First-principles data

Within PBE, ordered Mg0.25Cd0.5Zn0.25S [#156] (P3m1 order with 30% unlike pairs) is found to have a calculated bandgap energy of 1.60 eV.
WMoRu6 [P-6m2] was studied in PBE, where its DOS near E_F (about ±0.2 eV) equals 0.991 states/eV per atom.
Within r2SCAN, NiAl2 [Immm] (-2.4% biaxial strain in the (001) plane) is found to have an average volume per atom of 12.9 Å³ per atom.
Within PBEsol, anhydrite (CaSO4) [Cmcm] (-0.5% biaxial strain in the (100) plane) is found to have a length of lattice vector a of 7.007 Å, a lattice constant b of 6.152 Å, a c of 6.968 Å, a volumetric mass density of 3.010 g/cc, a mean NN distance of 1.624 Å and a shortest Ca–neighbor distance in the first coordination shell of 2.325 Å. In the lab, CaSO4 (Cmcm) shows a = 6.995, b = 6.245, c = 6.993 Å (diffraction, on the paper's own axes). In the lab, unstrained CaSO4 (anhydrite, Cmcm) shows a density of 2.95 g/cm³ (298 K).
PbSnGe2 [#156] was studied in PET-OMAD-S (machine-learned potential), where its lowest q = 0 optical phonon frequency ν_opt (minus sign if imaginary) equals 22.76 1/cm.
Within LDA, ordered Sn0.25Ge0.5Si0.25O2 [#25] (remark: doubtful: it includes the strain energy of another functional's geometry) is found to have a formation energy of -2.28 eV/atom.
VPbN2 [#166] was studied in WC, where its mean magnitude of the group velocity on the Fermi surface equals 4.530 10⁵ m/s.
Ag4CaPSb [#160] was studied in PET-MAD-S 1.6 (machine-learned potential), where its Voigt–Reuss–Hill shear modulus equals 13.87 GPa, its modulus of elasticity (Hill average) equals 38.69 GPa, its elastic stiffness c11 equals 114.8 GPa, its elastic stiffness c12 equals 64.13 GPa, its elastic stiffness c13 equals 33.84 GPa and its elastic stiffness c33 equals 80.24 GPa.